Calculated properties

PBE0@PBE predicts that trigonal Sn3S4Se2 (space group P3m1) has a calculated E_gap of 2.19 eV.

HSE06@PBE gives monoclinic gallium aluminum selenide GaAlSe3 (space group C2/m) (under an applied pressure of 2 GPa) a calculated E_gap of 1.08 eV.

GGA-PBEsol predicts that orthorhombic titanium niobium silicide TiNbSi4 (space group F222) (-0.75% biaxial strain parallel to (001)) has a calculated E_gap of 0.00 eV.

GGA-PBEsol predicts that orthorhombic ordered Hf0.5Ti0.5N (space group Pmmn) (-0.75% biaxial strain parallel to (001)) has a calculated E_gap of 0.00 eV.

Experimentally, unstrained NiAl (CsCl structure, Pm-3m) has a band gap of 0 eV (metallic, no gap). revPBE predicts that B2 NiAl (space group Pm-3m) (-0.75% biaxial strain in the (001) plane) has a calculated E_gap of 0.00 eV.

Experiment gives BP (F-43m) a band gap of 2.0 eV (300 K). rev-vdW-DF2 gives orthorhombic BP (space group Fmm2) (remark: doubtful: the gap is so narrow that the bands may be crossed or inverted) a calculated E_gap of 0.02 eV.

revPBE gives trigonal LuCuNI (space group P3m1) a calculated E_gap of 1.28 eV.

GGA-PBE gives a freestanding sheet of BiTeCl a calculated E_gap of 1.74 eV.

HSE06@PBE predicts that tetragonal Cs4NaLiSb2Cl12 (space group I4/mmm) (-3% [001] uniaxial strain, lateral dimensions fixed) has a calculated E_gap of 1.74 eV.

LDA gives hexagonal SiP2O7 (space group P63/m) (+1% biaxial strain parallel to (0001)) a calculated E_gap of 5.97 eV.

r²SCAN gives orthorhombic ordered Hf0.25Zr0.75O2 (space group Pmmm) a calculated E_gap of 3.85 eV.

In experiments on NaTaO3 (perovskite, Pnma) at ambient pressure, the band gap is 4.0 eV (powder, solid-state synthesis at 850 °C). HSE06 gives cubic perovskite NaTaO3 (under an applied pressure of 8 GPa) a calculated E_gap of 3.85 eV.

r2SCAN+rVV10 predicts that orthorhombic InB2N2P (space group Amm2) has a calculated E_gap of 0.86 eV.

In the lab, Cd0.5Zn0.5S0.5Se0.5 (wurtzite, P63mc) shows a band gap of 2.45 eV (film, 300 K, optical transmission). HSE06 gives CdZnSSe (space group R3m) a calculated E_gap of 1.70 eV.

HSE06@PBE predicts that LiNbS3 (space group R-3) has a calculated E_gap of 1.87 eV.

PBE0 predicts that tetragonal sodium lanthanum hafnium oxide NaLaHf2O6 (space group P4/mmm) (under an applied pressure of 9 GPa) has a calculated E_gap of 5.89 eV.

WC predicts that GeSi5C6 (space group P31m) has a calculated E_gap of 2.23 eV.

GGA-PBE predicts that trigonal In2Al3BN6 (space group P3m1) has a calculated E_gap of 0.29 eV.

Experiment gives unstrained Zr0.5Ti0.5O2 (alloy, Pbcn) a band gap of 3.65 eV (diffuse reflectance at room temperature). GGA-PBEsol gives orthorhombic ordered Zr0.5Ti0.5O2 (space group Pmn21) (-1.6% biaxial strain parallel to (010)) a calculated E_gap of 3.62 eV.

GGA-PBEsol gives BaSrZr2O6 (space group Cmmm) a calculated E_gap of 3.15 eV.

LDA gives trigonal indium iron gallium oxide InFe2GaO6 (space group P-3m1) (non-spin-polarized) a calculated E_gap of 0.00 eV.

HSE06 predicts that tetragonal titanium zirconium chromium nitride TiZrCrN3 (space group I4mm) has a calculated E_gap of 0.00 eV.

Measurements on AlGa2N3 (alloy, P63mc) find a band gap of 4.09 eV (film, photoluminescence peak). GGA-PBEsol predicts that monoclinic aluminum gallium nitride AlGa2N3 (space group Cc) (-1.5% axial strain in the [100] direction) has a calculated E_gap of 2.44 eV.

LDA gives hexagonal copper rhodium phosphide CuRhP (space group P-62m) a calculated E_gap of 0.00 eV.

HSE06@PBE gives orthorhombic LiAsWO6 (space group Imma) a calculated E_gap of 4.16 eV.

GW (G₀W₀@PBE) gives cubic ordered CsI0.5Br0.5 (space group Fm-3m) (+1.6% biaxial strain parallel to (001)) a calculated E_gap of 6.06 eV.

HSE06@PBE predicts that NaAg2SbS4 (space group I-42m) has a calculated E_gap of 1.70 eV.

HSE06@PBE gives a freestanding sheet of tungsten telluride WTe2 (+0.8% in-plane uniaxial strain perpendicular to the shortest lattice vector) (remark: doubtful: the step to a band edge, which was taken from another method's bands, may not hold here) a calculated E_gap of 1.75 eV.

B3LYP gives orthorhombic TiSiO4 (space group Cmmm) (+3% biaxial strain parallel to (001)) a calculated E_gap of 3.00 eV.

HSE06 gives Ca2PbZrO6 (space group Fm-3m) a calculated E_gap of 4.53 eV.

GGA-PBEsol predicts that a freestanding sheet of GeBrI has a calculated E_gap of 2.22 eV.

RPBE predicts that tetragonal rubidium silver copper bromide RbAgCuBr4 (space group P42/mmc) (+2% biaxial strain in (100), no Poisson relaxation) has a calculated E_gap of 0.00 eV.